C6H16Cl2N2O3 (P21): calculated and measured properties

Volume. Calculations give 8.46 Å³/atom with r2SCAN+rVV10. In the lab it is 9.85 Å³/atom (100 K, diffraction).